DFT results

optB86b-vdW gives ordered In0.5Al0.5Te [Cm] (-1.5% [100] uniaxial strain) a calculated E_g (direct) of 0.598 eV.
MVS gives La2YIn3S6 [C2/m] ((010) plane strained biaxially by +0.75%) a calculated E_g (direct) of 1.835 eV.
DSH predicts that SeO2 [Pmc21] ((010) plane strained biaxially by +2%) has a calculated E_g (direct) of 6.617 eV and a median of the optical transition energies of 10.23 eV.
DFT-HSE06 predicts that ordered PdSi2.5Ge0.5P2 [P1] (-3% [010] uniaxial strain) has a calculated E_g (direct) of 1.309 eV, a total energy per atom referenced to zero strain of 9.465 meV atom⁻¹ and a σ_uniaxial (tensile > 0) of -5.818 GPa.
DFT-HSE06 predicts that Al2SSe2 [Cc] has a calculated E_g (direct) of 3.719 eV and a harmonic average of the effective mass of holes over crystal directions of 1.468 m0.
DFT-HSE06 predicts that BaSrTiSe4 [P21/m] has a calculated E_g (direct) of 2.693 eV.
DFT-HSE06 gives RbCdBiBr6 [P312] a calculated E_g (direct) of 4.440 eV, a Voigt–Reuss–Hill shear modulus of 4.57 GPa, a VRH Young's modulus of 12.13 GPa, a C11 of 24.78 GPa, a C12 of 13.21 GPa and a C13 of 8.04 GPa.
evGW0@r²SCAN predicts that Cs4KCuO2S [P4/mmm] has a calculated E_g (direct) of 2.323 eV.
vdW-DF2 gives S [Cmcm] (at p = 4.5 GPa) a calculated E_g (direct) of 1.030 eV.
DD-RSH-CAM gives Nb2O5 [P-1] (at p = 8 GPa) a calculated E_g (direct) of 4.351 eV. When Nb2O5 (orthorhombic, Pbam) at ambient pressure is measured, the band gap is 3.5 eV.
TPSS gives BaAlBO3F2 [P63/m] (at p = 8 GPa) a calculated E_g (direct) of 7.294 eV. Experiment gives BaAlBO3F2 (P-62c) at ambient pressure an optical gap of 7.52 eV (UV absorption edge).
DFT-HSE06 gives Ba2Bi2O5 [Ima2] ((001) plane strained biaxially by -3%) a calculated E_g (direct) of 2.373 eV, a total energy per atom referenced to zero strain of 15.89 meV atom⁻¹ and a mean biaxial stress (tension positive) of -4.348 GPa.
TPSSh gives KTlCdSiS4 [I222] a calculated E_g (direct) of 3.636 eV.
DFT-PBEsol predicts that BaPtO3 [P63/mmc] has a calculated E_g (direct) of 1.932 eV.
DFT (LDA) predicts that InAl6BN8 [P3m1] has a calculated E_g (direct) of 1.472 eV.
evGW@r²SCAN gives Sr2NiPdS4 [C2/m] a calculated E_g (direct) of 1.114 eV.